Net moment, by material and method

cubic SrCoO3. Calculations give 0.51 μB/atom with DFT (LDA), 0.506 μB/atom with DFT-PBE, 0.604 μB/atom with DFT (r2SCAN), 0.496 μB/atom with DFT-PBEsol and 0.584 μB/atom with LDA+U. Experiment gives 0.5 μB (saturation moment per atom, cubic perovskite).

CeRu2Ge2 (I4/mmm). Calculations give 0.194 μB/atom with DFT (r2SCAN) and 0.192 μB/atom with r2SCAN+rVV10. Experiment gives 0.38 μB (saturation moment per atom, ThCr2Si2 type, spontaneous moment, approximate) and 0.43 μB (saturation moment per atom).

NiAs-type CrTe (P63/mmc). Calculations give 1.71 μB/atom with DFT-PBEsol, 1.717 μB/atom with DFT (LDA), 1.998 μB/atom with hybrid DFT (HSE06), 2.002 μB/atom with r2SCAN+SOC and 2 μB/atom with DFT (r2SCAN). Experiment gives 1.2 μB (saturation moment per atom, extrapolated to 0 K) and 1.065 μB (saturation moment per atom, 10 K, magnetisation against field).

EuAuSb (P63/mmc). Calculations give 2.33 μB/atom with DFT-PBE, 2.33 μB/atom with DFT (r2SCAN), 2.33 μB/atom with hybrid DFT (HSE06), 2.327 μB/atom with PBE0 and 2.33 μB/atom with DFT (LDA). Measurements give 2.273 μB (saturation moment per atom, single crystal, in a saturating field, in the basal plane, Isothermal magnetization at 2 K) and 2.28 μB (saturation moment per atom, single crystal, in a saturating field, along c, Isothermal magnetization at 2 K).

NpN (Fm-3m). Calculations give 1.279 μB/atom with DFT (LDA), 1.814 μB/atom with DFT (r2SCAN), 1.401 μB/atom with DFT-PBEsol, 1.397 μB/atom with WC and 1.42 μB/atom with MS-PBEl. In the lab it is 0.7 μB (saturation moment per atom, NaCl type).

Hg2CuTi-type Mn2CoGe. Calculations give 0.749 μB/atom with DFT (LDA), 0.75 μB/atom with DFT-PBE, 1.78 μB/atom with DFT (r2SCAN), 1.989 μB/atom with r2SCAN+rVV10 and 0.75 μB/atom with WC. Experiment gives 0.7475 μB (saturation moment per atom, polycrystal, 5 K, SQUID).

Fe2CuAl (F-43m). Calculations give 1.252 μB/atom with DFT (r2SCAN). Experiment gives 0.825 μB (saturation moment per atom, polycrystal, 5 K, SQUID magnetometry at 5 T).

Eu2MnSi2O7 (P-421m). Calculations give 0.75 μB/atom with PBE+U, 0.75 μB/atom with DFT (r2SCAN) and 0.75 μB/atom with r2SCAN+U. Experiment gives 0.75 μB (saturation moment per atom, powder, M(H) up to 9 T at 1.8 K).